Calculated properties

GGA-PBE gives HfZrO4 in P-4m2 (-0.75% biaxial strain in the (001) plane) a volume of 11.2 Å³ per atom.
GGA-PBEsol predicts that SiC in P-6m2 has a density of states within about 0.2 eV of the Fermi level of 0.291 states/eV per atom and a mean Fermi velocity of 10.80 10⁵ m/s.
GGA-PBEsol predicts that Si2CGe in Pmm2 has a density of states within about 0.2 eV of the Fermi level of 0.153 states/eV per atom and a mean Fermi velocity of 5.010 10⁵ m/s.
RPBE gives FePt$_{3}$ in Pm$\bar{3}$m, cubic (on the lattice of Ni3Fe) a density of states within about 0.2 eV of the Fermi level of 1.028 states/eV per atom, a mean Fermi velocity of 3.916 10⁵ m/s, a spin polarisation near the Fermi level of -42.90 % and a largest spin moment on one atom of 2.764 μB. Experiment gives unstrained FePt3 (phase not stated) an ordered moment of 3.3 μB (for Fe).
DFT-LDA gives CuAsO$_{2}$ in Immm, orthorhombic (at 4 GPa) a computed band gap of 0.64 eV.
GGA-PBEsol predicts that Zn$_{2}$Ca$_{5}$O$_{7}$ in C2/m, monoclinic has an electron effective mass of 0.40 electron masses.
GGA-PBE predicts that SnLi$_{2}$N$_{2}$ in P$\bar{3}$m1, trigonal (+1.5% uniaxial strain along [0001]) has a mean electronic relative permittivity of 6.204, a long-wavelength refractive index (mean over directions) of 2.491 and a birefringence (extraordinary less ordinary index) of -0.279.
rigid-ion Morse (force field) predicts that Si$_{2}$GeO$_{6}$ in C222, orthorhombic (+1% biaxial strain in the (010) plane) has an energy relative to the unstrained cell of 1.674 meV/atom and a mean in-plane stress, positive in tension of 1.807 GPa.
r²SCAN predicts that AgRbO in I4/mmm, tetragonal (started as I-4) has an energy relative to the I4/mmm structure of 0.00 meV/atom.
optB88-vdW+U gives Zn₂Be₂SeSTe₂ in P3m1 a hole mass (harmonic mean over directions) of 0.313 m_e.
SevenNet-l3i5 (machine-learned potential) gives C15 Zn$_{2}$Mg a formation energy of -0.12 eV per atom. Experimentally, Zn2Mg (P63/mmc) has a formation enthalpy of -32.7 kJ/mol (298 K, tin solution calorimetry).
GGA-PBEsol predicts that Al$_{2}$GaF$_{9}$ in P4/mmm, tetragonal (-0.5% uniaxial strain along [110]) has an energy relative to the unstrained cell of 0.207 meV/atom and a uniaxial stress, positive in tension of -0.678 GPa.
r²SCAN+D3(BJ) gives Sr2N in R-3m (on the lattice of Ba2N) a mean distance to the nearest neighbour of 2.671 Å and a mean distance from the Sr site to its 3 nearest neighbours of 2.671 Å.
PET-MAD-S 1.6 (machine-learned potential) predicts that cubic TiSrO$_{3}$ (+1% uniaxial strain along [110]) has a volume of 12.0 Å³ per atom. When unstrained TiSrO3 (Pm-3m) is measured, the volume is 11.91 Å³/atom (diffraction).
SevenNet-l3i5 (machine-learned potential) gives Ga2PBi in R3m (-1% uniaxial strain along [0001]) a volume of 26.1 Å³ per atom.
GGA-PBEsol gives NbTaK$_{2}$O$_{6}$ in R3m, rhombohedral a computed band gap of 1.97 eV. Experimentally, KTa0.5Nb0.5O3 (alloy) has a band gap of 3.6 eV.
GGA-PBE predicts that Al$_{4}$Pt$_{3}$ in C2/m, monoclinic (on the lattice of Ni3Al4) has a density of states within about 0.2 eV of the Fermi level of 0.314 states/eV per atom.
GFN1-xTB (tight binding) gives Sn$_{3}$Si$_{7}$ in R3m, rhombohedral a shear modulus (Hill average) of 29.34 GPa, a Young's modulus (Hill average) of 76.53 GPa, an elastic constant C11 of 102.1 GPa, an elastic constant C12 of 41.05 GPa, an elastic constant C13 of 42.29 GPa and an elastic constant C33 of 135.6 GPa.
PBE+D3(BJ) predicts that Ga$_{3}$In$_{5}$Te$_{3}$Se$_{5}$ in Cm, monoclinic has a formation energy of -0.39 eV per atom.
MACE-MPA-0 (machine-learned potential) gives MoK$_{3}$F$_{6}$ in Fm$\bar{3}$m, cubic (at 15 GPa) a volume of 15.3 Å³ per atom.
r²SCAN gives LaNbC2 in P4/mmm a density of states within about 0.2 eV of the Fermi level of 0.199 states/eV per atom and a mean Fermi velocity of 4.814 10⁵ m/s.
HSE06@PBE gives LuLaO$_{3}$ in P3m1, trigonal a computed smallest direct gap of 6.070 eV. In the lab, LuLaO3 (perovskite, Pnma) shows an optical gap of 5.6 eV.
RPBE predicts that omega-Nb in P6/mmm, hexagonal has a mean Fermi velocity of 4.433 10⁵ m/s.
MACE-MPA-0 (machine-learned potential) predicts that Nb$_{2}$CaSrO$_{6}$ in P4/mmm, tetragonal has a lowest optical phonon at the zone centre (negative if imaginary) of -124.8 cm⁻¹.
rVV10 gives Sn$_{2}$NiCo in Pmm2, orthorhombic (+2.4% uniaxial strain along [100], other dimensions held) a magnetic moment of 0.10 μB per atom.
GGA-PBEsol gives InLiO$_{2}$ in P$\bar{6}$m2, hexagonal a volume of 12.2 Å³ per atom.
r²SCAN predicts that SnTiCa$_{2}$O$_{6}$ in Amm2, orthorhombic (remark: doubtful: it includes the strain energy of another functional's geometry) has a formation energy of -2.90 eV per atom.
PET-OMAD-S (machine-learned potential) predicts that Cs$_{4}$Si$_{3}$Te$_{3}$ in Fmm2, orthorhombic has a volume of 40.4 Å³ per atom.
PBE+D3(BJ) gives SbVSe$_{4}$ in P$\bar{6}$m2, hexagonal (+3% biaxial strain in the (11-20) plane) a magnetic moment of 0.16 μB per atom.
GGA-PBE predicts that Li2TaSbO6 in R3 (at 3 GPa) has a change in volume of -2.075 %.
GGA-PBE predicts that VHfO$_{4}$ in I$\bar{4}$m2, tetragonal (-2% biaxial strain in the (001) plane) has a volume of 12.4 Å³ per atom.
r²SCAN gives Nb3VC2N2 in P3m1 (remark: doubtful: it includes the strain energy of another functional's geometry) a formation energy of -0.79 eV per atom.